{"formula": "NbZrTi2O8", "sg": "#119", "xc": "DFT (PBE)", "net moment [μB per atom]": 0.07}
{"formula": "ThCo3", "sg": "#166", "case": "+0.5% biaxial strain in the (0001) plane", "xc": "optB88-vdW", "net moment [μB per atom]": 0.10}
{"formula": "layered perovskite Sr2RuO4", "sg": "#139", "case": "+3% biaxial strain in the (100) plane, other dimensions held", "xc": "DFT (PBE)", "remark": "doubtful", "net moment [μB per atom]": 0.10}
{"formula": "CoPd", "sg": "#166", "case": "at 4.5 GPa", "xc": "DFT (PBEsol)", "net moment [μB per atom]": 1.07, "lab value": "CoPd (phase not stated) at ambient pressure: saturation moment per atom 1.16 μB"}
{"formula": "LiFePO4", "sg": "#62", "case": "-3% biaxial strain in the (001) plane, other dimensions held", "xc": "DFT (r2SCAN)", "remark": "not the ground state", "net moment [μB per atom]": 0.57, "lab value": "unstrained LiFePO4 (orthorhombic olivine, Pnma): saturation moment per atom 0.6286 μB (single crystal, in a saturating field, 5 K, pulsed-field magnetization)"}
{"formula": "CaFe2As2", "sg": "#139", "case": "on the lattice of BaFe2As2", "xc": "SCAN", "net moment [μB per atom]": 1.22}
{"formula": "MgFe6P4", "sg": "#187", "xc": "DFT (PBE)", "net moment [μB per atom]": 0.00}
{"formula": "SrPbRu2O6", "sg": "I-42m", "xc": "DFT (PBE)", "net moment [μB per atom]": 0.35}
{"formula": "VSnS4", "sg": "#156", "xc": "LDA+U", "net moment [μB per atom]": 0.17}
{"formula": "YCo4Sb2", "sg": "#136", "xc": "DFT (PBE)", "net moment [μB per atom]": 0.57}
{"formula": "VPtS2Se2", "sg": "#164", "case": "+0.8% biaxial strain in the (0001) plane", "xc": "PBE+D3(BJ)", "net moment [μB per atom]": 0.20}
{"formula": "MnO", "sg": "#131", "xc": "PBE+U", "remark": "not the ground state", "net moment [μB per atom]": 2.09}
{"formula": "RuFe3Sn4", "sg": "#146", "xc": "TPSS", "net moment [μB per atom]": 0.58}
{"formula": "HfMnZn", "sg": "#40", "xc": "RPBE", "net moment [μB per atom]": 0.66}
{"formula": "VSnS2Se2", "case": "sheet", "xc": "hybrid DFT (HSE06)", "remark": "doubtful", "net moment [μB per atom]": 0.22}
{"formula": "LaCrGe3", "sg": "#194", "xc": "DFT (r2SCAN)", "net moment [μB per atom]": 0.36, "lab value": "saturation moment per atom 0.25 μB (hexagonal)"}
{"formula": "Gd2Zn2O5", "sg": "#15", "xc": "PBE+U", "net moment [μB per atom]": 1.56}
{"formula": "ordered Hf0.5Ti0.5VO4", "sg": "#6", "case": "-3% biaxial strain in the (001) plane", "xc": "DFT (r2SCAN)", "net moment [μB per atom]": 0.17}
{"formula": "Mn6Pd7Al13", "sg": "#148", "xc": "DFT (PBE)", "net moment [μB per atom]": 0.65}
{"formula": "C15 LuFe2", "sg": "#227", "case": "spins ferromagnetic", "xc": "LDA (VWN)", "net moment [μB per atom]": 0.97, "lab value": "LuFe2 (C15, Fd-3m): saturation moment per atom 0.99 μB"}
{"formula": "Mo6CoIr", "sg": "Pm-3", "xc": "DFT (r2SCAN)", "net moment [μB per atom]": 0.36}
{"formula": "CsFe2SiAs", "sg": "#107", "case": "spins alternating (001) planes", "xc": "DFT (PBEsol)", "net moment [μB per atom]": 0.00}
{"formula": "KFeSe2", "sg": "#15", "case": "-1.5% biaxial strain in the (001) plane", "xc": "DFT-LDA", "net moment [μB per atom]": 0.00}
{"formula": "MnTlF5", "sg": "Pnma", "xc": "DFT (r2SCAN)", "net moment [μB per atom]": 0.00}
{"formula": "ordered MnS0.5Se0.5", "sg": "#99", "xc": "DFT-LDA", "remark": "doubtful", "net moment [μB per atom]": 0.66}
{"formula": "Mn2CoAuSb2", "sg": "#160", "xc": "DFT (PBEsol)", "net moment [μB per atom]": 1.34}
{"formula": "MnFeCo6", "sg": "#123", "case": "+1.2% biaxial strain in the (100) plane", "xc": "DFT (PBEsol)", "remark": "doubtful", "net moment [μB per atom]": 1.29}
{"formula": "ZrMnCu2", "sg": "P4mm", "case": "on the lattice of ZrTiCu2", "xc": "DFT (PBE)", "net moment [μB per atom]": 0.90}
{"formula": "Pb5HfCr4O15", "sg": "#35", "xc": "PBE+U", "net moment [μB per atom]": 0.00}
{"formula": "TaCoRe", "sg": "P3m1", "xc": "SCAN", "net moment [μB per atom]": 0.72}
{"formula": "ordered VW0.5Mo0.5S4", "sg": "#187", "case": "+0.75% biaxial strain in the (0001) plane", "xc": "DFT-LDA", "net moment [μB per atom]": 0.00}
{"formula": "EuSiSb2", "sg": "#156", "xc": "DFT (PBE)", "net moment [μB per atom]": 1.95}